NiAs-type PdTe, under 1 GPa pressure by GGA-PBEsol -> frequency of the lowest Γ-point optical mode (negative values denote imaginary frequencies) 80.06 cm⁻¹, phonon-limited basal-plane resistivity at 300 K 24.79 uOhm cm, ρ<sub>c</sub> (phonon-limited, 300 K) 16.43 uOhm cm, mean free path l<sub>e</sub> of conduction electrons at 300 K 5.692 nm [experiment: PdTe (NiAs-type hexagonal, P63/mmc) at ambient pressure: resistivity 61.7 μΩ cm (single crystal, 300 K, four-probe resistivity)]
B3 ZnO, -0.75% biaxial strain parallel to (001) by GGA-PBE -> volume 12 Å3/atom [experiment: unstrained ZnO (P63mc): volume 11.90 Å³/atom (293 K, diffraction)]
ScInN<sub>2</sub> (P4/mmm), m/n superlattice, m = 1, n = 1 by GGA-PBEsol -> bulk modulus B 194 GPa
TlInS2-II (R-3m) by HSE06 -> calculated band-gap energy 1.1 eV [experiment: TlInS2 (layered, C2/c): band gap 2.28 eV (fundamental absorption edge)]